{"formula": "BaCdO2", "sg": "R-3m", "xc": "rMGGAC", "CBM effective mass [m_0]": 0.32}
{"formula": "MoAlN2", "sg": "I41/amd", "xc": "SG4", "volume [Å3/atom]": 9.2}
{"formula": "Ca2BiI", "sg": "R-3m", "xc": "DFT-HSE06", "unit-cell edge length a [Å]": 4.701, "c [Å]": 22.73, "crystallographic density Dx [g/cm³]": 4.766, "nearest-neighbor distance averaged over all atoms [Å]": 3.229}
{"formula": "K6OTe2", "sg": "P-3m1", "xc": "DFT-r2SCAN", "CBM effective mass [m_0]": 0.32}
{"formula": "SiO2", "sg": "C2", "xc": "DFT-PBEsol", "remark": "without LO-TO splitting", "ω_max(Γ) [cm⁻¹]": 1174, "expt.": "SiO2 (rutile (stishovite), P42/mnm): highest zone-centre phonon = 967 cm⁻¹ (Raman scattering)"}
{"formula": "3R-MoTe2", "sg": "R3m", "xc": "PBEsol on HSE06 bands with spin–orbit coupling", "remark": "doubtful", "isotropic average of the electron mobility at T = 300 K [cm² V⁻¹ s⁻¹]": 89.24, "electron mobility perpendicular to the c axis at 300 K [cm² V⁻¹ s⁻¹]": 83.51, "μe,∥c (300 K) [cm² V⁻¹ s⁻¹]": 100.7, "μh (∥ c, 300 K) [cm² V⁻¹ s⁻¹]": 23.05}
{"formula": "LaYO3", "sg": "P-6m2", "xc": "PBE0", "computed bandgap energy [eV]": 3.90}
{"formula": "ordered In0.4Ga0.6P0.6As0.4", "sg": "R3m", "case": "+1% biaxial strain in the (11-20) plane", "xc": "MACE-MPA-0+D3(BJ) (machine-learned potential)", "lowest q = 0 optical phonon frequency ν_opt (minus sign if imaginary) [cm⁻¹]": 38.38}
{"formula": "PdCu3", "sg": "Pmm2", "xc": "rMS-RPBEl", "remark": "doubtful: it includes the strain energy of another functional's geometry", "E_form [eV/atom]": -0.06}
{"formula": "ordered Ba0.5Sr0.5Au2AgZn2", "sg": "C2/m", "case": "at 3 GPa", "xc": "DFT-PBEsol", "computed bandgap energy [eV]": 0.00}
{"formula": "LaAgO2", "sg": "P63/mmc", "xc": "r²SCAN+D3(BJ)-ATM", "remark": "without LO-TO splitting", "ω_max(Γ) [cm⁻¹]": 627}
{"formula": "MoVSe4", "sg": "P-6m2", "xc": "RPA@PBEsol", "remark": "doubtful: it includes the strain energy of another functional's geometry", "E_form [eV/atom]": -0.77}
{"formula": "BaTeO3", "sg": "P21/m", "xc": "DFT-HSE06", "computed bandgap energy [eV]": 3.90, "expt.": "band gap = 3.7 eV (powder, diffuse reflectance)"}
{"formula": "ScSbCo2O6", "sg": "R3", "xc": "DFT-PBEsol", "remark": "not the ground state; without LO-TO splitting", "ω_max(Γ) [cm⁻¹]": 628}
{"formula": "Rb2AuCl", "sg": "R-3m", "xc": "SG4", "hole eff. mass (directional harmonic avg.) [m_0]": 2.729}
{"formula": "BaSiCl6", "sg": "Fm-3m", "xc": "DFT-PBEsol", "bulk modulus [GPa]": 24}
{"formula": "MoAuAl", "sg": "I4mm", "xc": "WC", "volume [Å3/atom]": 15.7}
{"formula": "MnNiPdO6", "sg": "P312", "xc": "DFT-HSE06", "computed bandgap energy [eV]": 2.38}
{"formula": "CsRbThSrS4", "sg": "P2/m", "xc": "DFT-HSE06", "average Sr-site bond length (6 nearest neighbors) [Å]": 3.015}
{"formula": "LaCoCd5", "sg": "P4/mmm", "xc": "DFT-HSE06", "remark": "doubtful: the cells may be in different spin or electronic states, so their differences needn't come from the stated change", "DOS within ~0.2 eV of EF [states/eV per atom]": 0.622, "DOS spin polarization near EF [%]": -8.23, "largest local magnetic moment (spin contribution) [μ_B]": 2.033}
{"formula": "TaMo3", "sg": "Fm-3m", "xc": "MACE-MPA-0 (machine-learned potential)", "lowest q = 0 optical phonon frequency ν_opt (minus sign if imaginary) [cm⁻¹]": 190.4}
{"formula": "AuGaTeSe", "sg": "I212121", "xc": "DFT-r2SCAN", "mean nearest-neighbour (NN) distance of selenium for a coordination number of 4 [Å]": 2.570}
{"formula": "CuNiSi4", "sg": "R-3m", "xc": "DFT-PBEsol", "volume [Å3/atom]": 13.8}
{"formula": "MgRh5", "sg": "R32", "case": "-1.2% biaxial strain in the (0001) plane", "xc": "PET-OMat-S (machine-learned potential)", "remark": "without LO-TO splitting", "ω_max(Γ) [cm⁻¹]": 310}